strontium iodate [Fdd2] by r2SCAN+rVV10 => total magnetic moment per atom 0.0 μB per atom
Ti2Ga [P6_3/mmc] by DFT (r2SCAN) => V/N 16 Å³/atom; vs experiment: volume = 16.15 Å³/atom (diffraction)
SrCaPb [Pnma] by PBEsol, at 300 K with vibrations => PBEsol volume at 300 K including vibrational effects 35.21 Å³/atom; vs experiment: volume = 35.84 Å³/atom (diffraction)
Cs2CdH4 [I4/mmm] by a fit to the RPA's screening (on r2SCAN's bands) => screening parameter μ 1.18 Å⁻¹
Na2CaHg [P4mm] by r2SCAN+rVV10 => V/N 32 Å³/atom
Hg3OCl [C2/c] by DFT (r2SCAN) (remark: without LO-TO splitting) => ω_max(Γ) 519 cm^-1
LiBaRhF6 [P312] by DFT (r2SCAN) => total magnetic moment per atom 0.0 μB per atom
half-Heusler HfPdSn [F-43m] by DFT (r2SCAN) => mass density 10.60 g/cc, E_coh 5.35 eV/atom